* MgPd2Zn5 (space group C2/m): DFT-HSE06 computed band gap 0.0 eV
* La2Pd5Ge2 (space group P4/mmm), neutral Pd vacancy (V_{Pd}) (14-fold site), simulation box of 36 atoms: DFT-r2SCAN density of states within about 0.4 eV of the Fermi level 0.482 states/eV per atom
* HfZr7V6Fe6W4 (space group R3m): DFT-r2SCAN net magnetic moment 0.4 μB per atom
* CaCr2B6 (space group Immm), neutral Cr vacancy, 27-atom cell, from the pure elements: DFT-r2SCAN formation energy 2.8 eV
* HfSnO4 (space group P2/c): DFT-HSE06 computed band gap 5.3 eV
* MnNi3 (space group I4/mmm): DFT-HSE06 density of states within about 0.2 eV of the Fermi level 0.287 states/eV per atom, spin polarisation near the Fermi level -25.13 %, largest spin moment on one atom 3.867 μB [experiment: MnNi3 (Pm-3m): ordered moment = 3.5 μB (for Mn, neutron diffraction)]
* Cs2PbCl2At2 (space group I4/mmm), (100) surface, 5.7 Å film: DFT-r2SCAN ionization potential 5.5 eV
* BaPb2C2O6F2 (space group R-3m), substitutional Cu impurity at the Pb site (Cu_{Pb}), substitution level 1/8: MACE-MPA-0+D3(BJ) (machine-learned potential) substitution energy 3.0 eV